Computed values

At the PET-OMat-S+D3(BJ) (machine-learned potential) level, 2H-ScCuO2 (ε_[0001] = +2%, uniaxial) shows an atomic volume of 12.8 Å3/atom. Measurements on unstrained ScCuO2 (P63/mmc) find a volume of 12.74 Å³/atom (290 K, diffraction). At the r²SCAN level, baddeleyite-type NbNO (P21/c, monoclinic) ((010) biaxial strain, ε = +1.5%) shows an atomic volume of 10.9 Å3/atom. As measured, unstrained NbNO (P21/c) has a volume of 10.65 Å³/atom (diffraction).